First-principles data

At the DFT-PBE level, an Ag dopant on a Pt site (Ag_Pt) in Al₃CuPt (space group P3m1) (+2% biaxial strain in the (0001) plane, 1/9 doping) shows a lattice parameter along the a axis of 4.325 Å, a c-axis length of 5.047 Å, an avg. dopant–NN distance (11 neighbors) of 2.746 Å and a volume change per atom of 0.219 %.

At the DFT-PBEsol level, WTaN₂ (space group Pmm2) shows a lattice parameter along the a axis of 2.862 Å, a cell parameter along the b axis of 2.888 Å and a c-axis length of 4.996 Å.

At the PBE+D3(BJ) level, Nb substituting for Sn (next to 6 S) in TiSn2S2Se4 (space group P3m1) (25% Nb) shows a lattice parameter along the a axis of 3.613 Å, a c-axis length of 17.69 Å, an avg. dopant–NN distance (6 neighbors) of 2.524 Å and a volume change per atom of -3.075 %.

At the DFT-PBE level, ZrOs (space group Pm3̄m) shows a lattice parameter along the a axis of 3.276 Å. Measurements on it find a = 3.263 Å (diffraction).

At the DFT-r2SCAN level, B substituting for N (site 2 of 3) in HfZrTiN3 (space group C2) (1 in 15) shows a lattice parameter along the a axis of 5.502 Å, a cell parameter along the b axis of 9.508 Å, a c-axis length of 3.171 Å, an avg. dopant–NN distance (6 neighbors) of 2.236 Å and a volume change per atom of 1.255 %.

At the DFT-PBEsol level, a Ge dopant on an Al site (Ge_Al) in AlGaSb₂ (space group Pmc2₁) (site fraction 1/8) shows a lattice parameter along the a axis of 4.342 Å, a cell parameter along the b axis of 7.537 Å, a c-axis length of 7.121 Å, an avg. dopant–NN distance (4 neighbors) of 2.698 Å and a volume change per atom of 0.774 %.

According to DFT (LDA), a B dopant on a C site (B_C) (site 1 of 3) in Si₂CGe (space group Cm) (dopant: B, 16.7%) has a lattice parameter along the a axis of 11.59 Å, a cell parameter along the b axis of 3.332 Å, a c-axis length of 10.06 Å, an avg. dopant–NN distance (4 neighbors) of 1.975 Å and a volume change per atom of 0.852 %.

At the DFT-PBEsol level, w-BAs shows a lattice parameter along the a axis of 3.359 Å, a c-axis length of 5.561 Å, a volumetric mass density of 5.239 g cm⁻³, a mean nearest-neighbour (NN) spacing of 2.062 Å and an average distance d_avg from B to the 4 nearest atoms of 2.067 Å. In the lab, BAs (F-43m) shows a density of 5.22 g/cm³.

According to DFT-PBE, a Si dopant on a Be site (Si_Be) (6-fold site) in C15b AuBe₅ (dopant: Si, 20%) has a lattice parameter along the a axis of 6.462 Å, an avg. dopant–NN distance (6 neighbors) of 2.236 Å and a volume change per atom of 17.80 %.

At the DFT-PBEsol level, chalcopyrite MgSiN₂ shows a lattice parameter along the a axis of 4.609 Å and a c-axis length of 7.994 Å.

At the DFT-PBEsol level, VTiGe₂ (space group Pmm2) shows a lattice parameter along the a axis of 2.903 Å, a cell parameter along the b axis of 4.086 Å, a c-axis length of 4.998 Å, a volumetric mass density of 6.835 g cm⁻³, a mean nearest-neighbour (NN) spacing of 2.629 Å and an average distance d_avg from Ge to the 12 nearest atoms of 2.767 Å.

According to DFT-r2SCAN, TiP-type HfP (space group P6₃/mmc) has a lattice parameter along the a axis of 3.665 Å, a c-axis length of 12.35 Å, a volumetric mass density of 9.683 g cm⁻³, a mean nearest-neighbour (NN) spacing of 2.589 Å and a minimum interatomic distance of 2.556 Å. Experiment gives HfP (P63/mmc) a = 3.65, c = 12.37 Å (hexagonal) and a density of 9.78 g/cm³ (hexagonal, theoretical density).

According to DFT-PBEsol, a (111) thin film of Cu (~8 Å thick) has a lattice parameter along the a axis of 2.522 Å, a mean nearest-neighbour (NN) spacing of 2.512 Å and a geometric thickness (center to center of the outermost atoms) of 6.144 Å.

At the DFT-PBE level, an In dopant on a Ti site (In_Ti) in RuTiO₄ (space group Cmmm) (site fraction 1/4) (remark: doubtful) shows a lattice parameter along the a axis of 6.567 Å, a cell parameter along the b axis of 6.673 Å, a c-axis length of 3.048 Å, an avg. dopant–NN distance (6 neighbors) of 2.158 Å and a volume change per atom of 3.151 %.

According to DFT-PBEsol, NbTaP₂ (space group P6̄m2) has a lattice parameter along the a axis of 3.284 Å and a c-axis length of 6.648 Å.

According to DFT-PBE, TaZrSiGe (space group Pmmm) has a lattice parameter along the a axis of 3.833 Å, a cell parameter along the b axis of 3.769 Å, a c-axis length of 4.866 Å, a volumetric mass density of 8.807 g cm⁻³, a mean nearest-neighbour (NN) spacing of 2.688 Å and an average distance d_avg from Zr to the 4 nearest atoms of 2.688 Å.

At the DFT-PBEsol level, a Sn dopant on an As site (Sn_As) in Sr₃RbAsSe₂ (space group P4/mmm) (site fraction 1/4) shows a lattice parameter along the a axis of 6.464 Å, a c-axis length of 6.102 Å, an avg. dopant–NN distance (6 neighbors) of 3.313 Å and a volume change per atom of 1.748 %.

According to PBE+D3(BJ), a P dopant on a S site (P_S) (site 3 of 3) in Mo₂S₃Se (space group P3m1) (site fraction 1/12) has a lattice parameter along the a axis of 3.191 Å, a c-axis length of 11.98 Å, an avg. dopant–NN distance (3 neighbors) of 2.418 Å and a volume change per atom of -1.191 %.

According to PBE+D3(BJ), NbCrS₄ (space group Cm) has a lattice parameter along the a axis of 11.70 Å, a cell parameter along the b axis of 3.186 Å, a c-axis length of 5.494 Å, a volumetric mass density of 4.484 g cm⁻³, a mean nearest-neighbour (NN) spacing of 2.335 Å and an interaxial angle β in the conventional cell of 99.05 degrees.

At the DFT-PBE level, a N dopant on an O site (N_O) (site 1 of 4) in Zn₃CdO₄ (space group P3m1) (dopant: N, 6.25%) shows a lattice parameter along the a axis of 3.340 Å, a c-axis length of 11.04 Å, an avg. dopant–NN distance (4 neighbors) of 1.973 Å and a volume change per atom of -0.201 %.

At the DFT-r2SCAN level, GeSi2C2Sn (space group P3m1) shows a lattice parameter along the a axis of 3.509 Å and a c-axis length of 8.730 Å.

At the r2SCAN+D3(BJ) level, MoSSe (space group P-3m1) shows a lattice parameter along the a axis of 3.238 Å and a c-axis length of 12.75 Å.

According to DFT-PBEsol, a Hf dopant on a Ti site (Hf_Ti) in A15 IrTi₃ (space group Pm3̄n) (dopant: Hf, 8.33%) has a lattice parameter along the a axis of 4.984 Å, an avg. dopant–NN distance (14 neighbors) of 2.922 Å and a volume change per atom of 1.965 %.

At the DFT-PBE level, hcp Hf (space group P63/mmc) shows a lattice parameter along the a axis of 3.207 Å, a c-axis length of 5.063 Å, a volumetric mass density of 13.14 g cm⁻³, a mean nearest-neighbour (NN) spacing of 3.136 Å and a minimum interatomic distance of 3.136 Å. In experiments on it, a = 3.195, c = 5.051 Å (α, hcp) and the density is 13.31 g/cm³ (α, hexagonal, 293 K).

At the DFT-r2SCAN level, a La dopant on an Y site (La_Y) in FeB-type NiY (site fraction 1/16) shows a lattice parameter along the a axis of 7.193 Å, a cell parameter along the b axis of 4.092 Å, a c-axis length of 5.500 Å, an avg. dopant–NN distance (7 neighbors) of 2.951 Å and a volume change per atom of 0.774 %.

According to DFT-PBEsol, ZrPdNi2Si4 (space group Pm) has a lattice parameter along the a axis of 5.440 Å, a cell parameter along the b axis of 3.620 Å, a c-axis length of 11.46 Å, a volumetric mass density of 6.330 g cm⁻³, a mean nearest-neighbour (NN) spacing of 2.366 Å and an interaxial angle β in the conventional cell of 96.61 degrees.

According to DFT-PBE, CuS₂ (space group Pnnm) has a lattice parameter along the a axis of 4.719 Å, a cell parameter along the b axis of 5.860 Å, a c-axis length of 3.628 Å, a volumetric mass density of 4.226 g cm⁻³, a mean nearest-neighbour (NN) spacing of 2.176 Å and an avg. NN distance (S) of 2.034 Å. In the lab, CuS2 (pyrite type, Pa-3) shows a density of 4.24 g/cm³.

At the DFT-PBEsol level, Zn substituting for Al in SrAl2Si2 (space group P-3m1) (1 in 12) shows a lattice parameter along the a axis of 4.166 Å, a c-axis length of 7.363 Å, an avg. dopant–NN distance (4 neighbors) of 2.536 Å and a volume change per atom of -0.117 %.

At the DFT-PBE level, a Ge dopant on a Ga site (Ge_Ga) (site 3 of 5) in AlGa₅P₃Sb₃ (space group P3m1) (dopant: Ge, 20%) shows a lattice parameter along the a axis of 4.186 Å, a c-axis length of 20.16 Å, an avg. dopant–NN distance (4 neighbors) of 2.534 Å and a volume change per atom of 1.318 %.

At the DFT-PBEsol level, rhombohedral perovskite AlLaO₃ shows a lattice parameter along the a axis of 5.353 Å, a c-axis length of 13.05 Å, a volumetric mass density of 6.583 g cm⁻³, a mean nearest-neighbour (NN) spacing of 2.016 Å and an average distance d_avg from Al to the 6 nearest atoms of 1.899 Å. In the lab, it shows a = 3.78 Å (perovskite) and a density of 6.532 g/cm³ (perovskite, from unit-cell volume).

According to DFT-PBEsol, SnCdO₃ (space group C2/m) (remark: doubtful) has a lattice parameter along the a axis of 11.89 Å.

At the DFT-r2SCAN level, Zn₂SrN₂ (space group P3̄m1) shows a lattice parameter along the a axis of 3.534 Å, a c-axis length of 6.235 Å, a volumetric mass density of 6.066 g cm⁻³, a mean nearest-neighbour (NN) spacing of 2.234 Å and a minimum interatomic distance of 2.124 Å.